beryllium molybdate [I-4]; PBEsol; calculated direct band gap 4.254 eV
zinc-blende BP [F-43m], +1.2% uniaxial strain along [111]; TASK; calculated direct band gap 3.357 eV; vs observed: BP (F-43m): smallest direct gap = 4.25 eV (film, photo- and electroreflectance)
sodium monoxide [Fm-3m], -3% uniaxial strain parallel to [001]; HSE06; calculated direct band gap 3.459 eV
3R-silver indium oxide, +0.5% biaxial strain parallel to (0001); PBEsol; calculated direct band gap 1.028 eV; vs observed: unstrained AgInO2 (3-layer polytype, R-3m): smallest direct gap = 3.0 eV (powder, diffuse reflectance)
antifluorite dilithium telluride [Fm-3m]; WC; calculated direct band gap 3.064 eV
ZnO [F-43m], +2.25% biaxial strain in the (001) plane, other dimensions held; HSE06; calculated direct band gap 2.256 eV; vs observed: unstrained ZnO (zinc blende, F-43m): band gap = 3.27 eV
cubic barium difluoride [Fm-3m]; LDA; calculated direct band gap 6.629 eV; vs observed: smallest direct gap = 11.0 eV (far-UV reflectance)
AlBNP [P3m1], pressurized to 2 GPa; GW (G₀W₀@PBE); calculated direct band gap 2.392 eV
wolframite indium orthotantalate; AM05; calculated direct band gap 3.735 eV
RbO<sub>3</sub>F [R3m]; GW (G₀W₀@PBE); calculated direct band gap 5.435 eV
zinc blende cadmium monosulfide [F-43m]; GLLB-SC; calculated direct band gap 2.359 eV; vs observed: band gap = 2.4 eV (zincblende, 300 K, direct)
potassium cadmium arsenide (K<sub>4</sub>CdAs<sub>2</sub>) [R-3m]; PBE0@PBE; calculated direct band gap 1.945 eV